| Compound | Space group | System | Method | Mean atomic volume [Å3/atom] | experiment |
|---|---|---|---|---|---|
| HfNb2TaN4 | #156 | - | r2SCAN meta-GGA | 10.8 | - |
| La3CoSn | #221 | +0.8% biaxial strain in the (111) plane | HISS+SOC | 29.8 | - |
| Cd2HgS2Te | Imm2 | +1.5% biaxial strain in the (010) plane | DFT (PBEsol) | 28.1 | - |
| LuAl | #221 | - | DFT-LDA | 20.2 | - |
| MgInNO | #26 | - | r2SCAN meta-GGA | 13.9 | - |
| GaTe | #166 | -0.75% uniaxial strain along [11-20] | r2SCAN+D3(BJ) | 30.3 | unstrained GaTe (C2/m): volume = 29.94 Å³/atom (diffraction) |
| HfTiAsP | #187 | - | r2SCAN meta-GGA | 17.5 | - |
| AlGa3P2Sb2 | #5 | - | r2SCAN meta-GGA | 24.2 | - |